Simulation summary

| crystal | space group | experimental value | method | cell volume per atom [Å3/atom] |
|---|---|---|---|---|
| LaCO | C2/m, no. 12 | - | r2SCAN+rVV10 | 17.0 |
| NaInGe₂O₆ pyroxene | - | volume 12.54 Å³/atom (293 K, diffraction) | r²SCAN | 12.6 |
| BiTeI₆ | R3, no. 146 | - | rev-vdW-DF2 | 41.6 |
| ZnSnF₆ | R-3, no. 148 | volume 13.55 Å³/atom (diffraction) | rev-vdW-DF2 | 13.4 |
| anti-Ruddlesden-Popper Ba₄Bi₂O | - | - | GGA-PBE | 38.0 |
| Sr₂BiCuO₆ | C2/m, no. 12 | - | r²SCAN | 13.0 |
| SrNbF₇ | P312, no. 149 | - | r²SCAN | 17.7 |
| PbCdSnF6 | Cmcm | - | r2SCAN+rVV10 | 16.1 |
| Sc₂ZrNi₂ | R-3, no. 148 | - | r²SCAN | 18.1 |
| Ca₂ThZrSb₂ | P-4m2, no. 115 | - | r²SCAN | 29.5 |
| InAlS3 | P61 | - | HSE | 24.0 |
| SrHfO3 | Pnma | - | r²SCAN | 13.7 |
| CsRh₂AsP | I4mm, no. 107 | - | GGA-PBE | 23.6 |
| VMoO₅ | Cm, no. 8 | VMoO5 (P4/n): volume 13.30 Å³/atom (diffraction) | r2SCAN+U | 13.1 |
| BaSO₄ | R3m, no. 160 | BaSO4 (Pnma): volume 14.44 Å³/atom (293 K, diffraction) | r²SCAN | 15.2 |
| Lu4Pd3 | I4/mmm | - | r²SCAN | 21.5 |